First-principles data

Compound & Space group & System & Theory & Result & expt. \\
\hline
zirconium monophosphide & R3m, No. 160 & - & DFT (r2SCAN) & lattice constant a 3.678 Å; lattice constant c 19.16 Å; density 5.422 g/cm³; mean distance to the nearest neighbour 2.621 Å & ZrP (phase not stated): density 5.498 g/cm³ (X-ray) \\
In$_{3}$GaAl$_{2}$Sb$_{6}$ & Pmm2, No. 25 & - & DFT-PBEsol & lattice constant a 4.473 Å; lattice constant b 13.43 Å; lattice constant c 6.323 Å; density 5.241 g/cm³; mean distance to the nearest neighbour 2.708 Å & - \\
Rb$_{4}$HClBr$_{2}$ & P2/m, No. 10 & ε_[001] = -1%, uniaxial & hybrid DFT (HSE06) & lattice constant a 8.226 Å; lattice constant b 4.749 Å; lattice constant c 8.153 Å; density 2.972 g/cm³; mean distance to the nearest neighbour 3.280 Å; shortest distance from Cl to its first shell of neighbours 3.294 Å & - \\
In$_{3}$Al$_{2}$Sb$_{2}$As$_{3}$ & R3m, No. 160 & ε_[1$\bar{1}$00] = +2%, uniaxial & DFT (r2SCAN) & lattice constant a 4.389 Å; lattice constant c 52.97 Å; density 4.952 g/cm³; mean distance to the nearest neighbour 2.600 Å; shortest distance from Sb to its first shell of neighbours 2.660 Å; longest distance from Sb to its first shell of neighbours 2.836 Å & - \\
Al6PAs5 & C222 & - & DFT (r2SCAN) & lattice constant a 5.644 Å; lattice constant b 16.93 Å; lattice constant c 5.644 Å; density 3.494 g/cm³; mean distance to the nearest neighbour 2.428 Å & - \\
ScAgSeTe & R-3m & at 0.5 GPa & DFT (r2SCAN) & lattice constant a 4.419 Å; lattice constant c 34.98 Å; density 6.051 g/cm³; mean distance to the nearest neighbour 2.759 Å; shortest distance from Se to its first shell of neighbours 2.670 Å; longest distance from Se to its first shell of neighbours 2.837 Å & - \\
Sc$_{4}$Se$_{3}$STe$_{2}$ & C2, No. 5 & +2% (010) biaxial strain & DFT (r2SCAN) & lattice constant a 6.752 Å; lattice constant b 12.46 Å; lattice constant c 6.751 Å; density 4.293 g/cm³; mean distance to the nearest neighbour 2.700 Å; shortest distance from Te to its first shell of neighbours 2.910 Å & - \\
CuBiS2 & Pnma & at 4.5 GPa & DFT (r2SCAN) & lattice constant a 6.072 Å; lattice constant b 3.833 Å; lattice constant c 14.14 Å; density 6.793 g/cm³; mean distance to the nearest neighbour 2.332 Å; shortest distance from S to its first shell of neighbours 2.244 Å & CuBiS2 (Pnma): a = 6.141, b = 3.919, c = 14.524 Å (diffraction, on the paper's own axes); CuBiS2 (emplectite, Pnma) at ambient pressure: density 6.38 g/cm³ \\
Hf$_{3}$Si$_{2}$ & P4/mbm, No. 127 & -0.5% (001) biaxial strain & DFT (r2SCAN) & lattice constant a 6.964 Å; lattice constant c 3.677 Å; density 11.02 g/cm³; mean distance to the nearest neighbour 2.612 Å; shortest distance from Si to its first shell of neighbours 2.435 Å; longest distance from Si to its first shell of neighbours 2.788 Å & unstrained Hf3Si2 (U3Si2 type, P4/mbm): a = 7, c = 3.671 Å, density 10.92 g/cm³ \\
CsKH2I4 & I422 & at 0.5 GPa & hybrid DFT (HSE06) & lattice constant a 8.177 Å; lattice constant c 9.196 Å; density 3.681 g/cm³; mean distance to the nearest neighbour 2.383 Å; shortest distance from H to its first shell of neighbours 1.903 Å; longest distance from H to its first shell of neighbours 1.903 Å & - \\
KGaSnS$_{4}$ & I$\bar{4}$, No. 82 & -1.5% (001) biaxial strain & DFT (r2SCAN) & lattice constant a 6.673 Å; lattice constant c 8.836 Å; density 3.003 g/cm³; mean distance to the nearest neighbour 2.418 Å; shortest distance from K to its first shell of neighbours 3.070 Å; longest distance from K to its first shell of neighbours 3.070 Å & unstrained KGaSnS4 (cubic, Pa-3): density 3.19 g/cm³ (X-ray density) \\
TaCuAl & Imma, No. 74 & - & DFT (r2SCAN) & lattice constant a 4.916 Å; lattice constant b 5.048 Å; lattice constant c 6.923 Å; density 10.49 g/cm³; mean distance to the nearest neighbour 2.600 Å; mean distance from Cu to its 6 nearest neighbours 2.466 Å & - \\